Simulation summary

MACE-MPA-0 (machine-learned potential) predicts that RhCo₃Ag [R3m] has a c44 of 58.46 GPa, a Hill-averaged Poisson ratio of 0.309, a longitudinal wave velocity of the polycrystalline aggregate of 5.285 km/s, an aggregate shear-wave velocity V_S of 2.780 km/s and a Debye temperature from elastic constants of 390.8 K.

DFT (PBEsol) gives UNi4In [F-43m] (+1.5% uniaxial strain along [110], other dimensions held) an electronic density of states near the Fermi level (within about 0.2 eV) of 1.558 states/eV per atom, an electron spin polarization in an energy window around E_F of 38.41 %, a maximum site-projected spin moment of 0.404 Bohr magnetons, a ΔE vs. the undeformed cell of 2.809 meV/atom and a tension-positive uniaxial stress of 3.797 GPa.

r2SCAN+rVV10 gives Pt₂Ni₃Ge₄ [P3m1] a computed band gap of 0.00 eV.

DFT (PBEsol) predicts that AgBi₂S₃Cl [P2₁/m] (remark: doubtful) has a harmonic average of the effective mass of holes over crystal directions of 0.499 m_e.

revTPSS predicts that BeSiAs2 [Amm2] has a volume of 19.0 A^3/atom.

SevenNet-l3i5 (machine-learned potential) predicts that ZrIr₂Si₂ [I4/mmm] has a c44 of 56.41 GPa, a Hill-averaged Poisson ratio of 0.359, a longitudinal wave velocity of the polycrystalline aggregate of 5.284 km/s, an aggregate shear-wave velocity V_S of 2.477 km/s and a Debye temperature from elastic constants of 331.5 K.

DFT (PBEsol) predicts that CdHg3Te4 [Pmn21] has an E_form of -0.17 eV per atom.

OFR2 predicts that CeRu₂As₂ [I4/mmm] (lattice fixed to that of CeRu₂P₂) has an electronic density of states near the Fermi level (within about 0.2 eV) of 0.850 states/eV per atom.

DFT (PBEsol) gives delafossite copper scandium oxide [R-3m] a volume of 12.5 A^3/atom. Experimentally, it has a volume of 12.75 Å³/atom (diffraction).

DFT-LDA gives In3PAs2 [Imm2] (+1.6% biaxial strain in the (001) plane) a computed band gap of 0.00 eV. As measured, unstrained In3PAs2 (alloy, F-43m) has a band gap of 0.7 eV (0 K, transmission edge and photoluminescence).

DFT (PBEsol) gives K₂PdBr₃Cl [Amm2] a strong-absorption onset (α = 10 μm⁻¹) of 2.900 eV, a reflectance at 589 nm of 13.73 %, an optical constant n at 589 nm of 2.177, an optical constant k at λ = 589 nm of 0.024, an optical constant n at 193 nm of 1.882 and an optical constant k at λ = 193 nm of 0.368.

r2SCAN meta-GGA gives Ta₂Ti₂Cu₃ [P3m1] a volume of 14.7 A^3/atom.

RS-DDH gives C13H10N4O5 [C2] a computed direct band gap of 4.183 eV.

DFT (PBEsol) gives Ti3SnO [Pm-3m] (remark: without LO-TO splitting) a maximum zone-center phonon frequency (no LO-TO splitting) of 523 cm⁻¹.

rVV10 gives C₁₂H₁₄MnN₄O₁₄ [P-1] (at p = 1.5 GPa) a total magnetic moment per atom of 0.07 Bohr magnetons per atom.

r2SCAN meta-GGA gives Ag3VSe4 [Ima2] a total magnetic moment per atom of 0.06 Bohr magnetons per atom.

WC gives Mg₃TeSe₂ [Immm] (+1% (010) biaxial strain) a harmonic average of the effective mass of holes over crystal directions of 0.487 m_e, a ΔE vs. the undeformed cell of 1.894 meV/atom and a mean in-plane stress σ_∥ (positive = tensile) of 1.278 GPa.

r2SCAN meta-GGA gives CaGeO3 wollastonite [P-1] (+2.4% biaxial strain in the (001) plane) a m_e* of 0.45 m_e.

r2SCAN meta-GGA predicts that Nb₃S [Pm-3n] has an E_form of -0.25 eV per atom.

DFT-LDA predicts that C₁₆H₂Br₂F₁₀N₄ [P-1] (at p = 2 GPa) (remark: doubtful) has a harmonic average of the effective mass of holes over crystal directions of 2.365 m_e.

HSE06 hybrid DFT predicts that CaLaMn₄Ge₄ [P4/mmm] (remark: doubtful) has a volume of 20.5 A^3/atom.

DFT (PBEsol) predicts that Nb₈Mn [I4/mmm] has a volume of 16.7 A^3/atom.

PET-OMAD-S (machine-learned potential) gives Au₁₂InSn₂ [I4/m] a volume of 17.9 A^3/atom.

LDA (VWN) predicts that Li₂ThBi₂ [P-3m1] has a computed band gap of 0.47 eV.